Calculated properties

Calculations on the Ti-Ag-Pd-Zn compound Ti8AgPdZn2 (I4/mmm) (+1% uniaxial strain along [001]) with HISS yield a theoretical band gap of 0.00 eV. With r²SCAN, we obtain for the Ti-Ni-Al compound Ti2NiAl3 (Cmmm) (on the lattice of Ti2PtAl3) a theoretical band gap of 0.00 eV. Calculations on CClN (Pmmn) (at 1.5 GPa) with HSE06+D3 yield a theoretical band gap of 7.02 eV. With r2SCAN+rVV10, we obtain for C14N2H6SeS (P1) (at 4.5 GPa) a theoretical band gap of 1.48 eV. With HSE12, we obtain for Si3Ge5O16 (P1) (at 6 GPa) a theoretical band gap of 6.74 eV. Calculations on potassium rubidium silver bromide (KRb5Ag2Br4) (C2/m) (-0.75% uniaxial strain along [100]) with r²SCAN yield a theoretical band gap of 2.23 eV. Calculations on silver aluminum sulfide (Pna21) with DD-RSH-CAM yield a theoretical band gap of 4.04 eV. In the lab, AgAlS2 (I-42d) shows a band gap of 3.13 eV (single crystal, room-temperature gap). Calculations on tungsten cobalt palladium silicide (W2CoPd2Si4) (P3m1) with r²SCAN yield a theoretical band gap of 0.00 eV. Calculations on the Co-Pd compound CoPd3 (R-3m) with OFR2 yield a theoretical band gap of 0.00 eV. Calculations on Sr2SiS4 (Ama2) with HSE06 yield a theoretical band gap of 4.45 eV. Measurements on Sr2SiS4 (P21/m) find an optical gap of 4.35 eV (roughly, the onset of absorption, at an unstated temperature, by diffuse reflectance, on a powder). Calculations on sodium indium aluminum telluride (Na2InAlTe4) (I-4) with HSE06 yield a theoretical band gap of 2.56 eV. With r²SCAN, we obtain for cesium sodium iridium chloride (Cs2NaIrCl6) (Fm-3m) (on the lattice of Cs2AgIrCl6) a theoretical band gap of 1.92 eV. Calculations on the La-Pb compound La4Pb3 (R-3) with PBEsol yield a theoretical band gap of 0.00 eV. With r2SCAN+D3(BJ), we obtain for niobium tungsten molybdenum sulfide (NbWMoS6) (P3m1) (-3% uniaxial strain along [11-20]) a theoretical band gap of 0.00 eV. With HSE06, we obtain for the Sr-Ag-Al-Ga compound SrAgAl3Ga3 (P4mm) a theoretical band gap of 0.00 eV. Calculations on Ga2InAs2Sb (P3m1) with PBEsol yield a theoretical band gap of 0.00 eV. Calculations on Mo2CrRuN4 (P3m1) (P3m1 order with 9% unlike pairs) with HSE06 yield a theoretical band gap of 0.00 eV. Calculations on the Sc-Al compound Sc3Al (Pm-3m) with HSE06 yield a theoretical band gap of 0.00 eV. With PBEsol+DMFT, we obtain for MnBa2P2O8 (C2/m) (+0.8% biaxial strain in the (001) plane) a theoretical band gap of 4.70 eV. With LDA, we obtain for CdZn3Se3Te (Imm2) a theoretical band gap of 0.32 eV. With revPBE0, we obtain for AlGa2B2As5 (P1) (Cm order with 42% unlike pairs) a theoretical band gap of 1.96 eV. With GW (G₀W₀@PBE), we obtain for mercury gallium bromide (HgGaBr4) (P-1) (+4.5% biaxial strain in the (001) plane) a theoretical band gap of 4.26 eV. With HSE06, we obtain for Co3AgAl4 (P4/mmm) (at 6 GPa) a theoretical band gap of 0.00 eV. Calculations on strontium metasilicate (Pm-3m) (-1% biaxial strain in the (001) plane) with rSCAN yield a theoretical band gap of 3.78 eV. Calculations on B2 RuTi (Pm-3m) with PBEsol yield a theoretical band gap of 0.00 eV. Experimentally, RuTi (Pm-3m) has a band gap of 0 eV (B2, a metal, no gap). With LDA, we obtain for SnHf2S4Se2 (P3m1) (+0.75% biaxial strain in the (0001) plane) a theoretical band gap of 0.38 eV. Calculations on the Cu-Ag-Sn compound Cu3Ag2Sn (Amm2) (+3.6% uniaxial strain along [100]) with r²SCAN yield a theoretical band gap of 0.00 eV. With r²SCAN, we obtain for Al3MgZn4Rh4Ir4 (P-42m) a theoretical band gap of 0.00 eV. With PBEsol, we obtain for Sn2Hg2S3Te (P4mm) a theoretical band gap of 0.00 eV. With SCAN, we obtain for the Co-Ga compound CoGa2 (P4/mmm) a theoretical band gap of 0.00 eV. With B3LYP, we obtain for NaFeAlH6 (P312) (+1.5% biaxial strain in the (0001) plane) a theoretical band gap of 3.44 eV. With optB88-vdW, we obtain for iron rhodium silicide (Fe2Rh5Si) (Pbam) a theoretical band gap of 0.00 eV.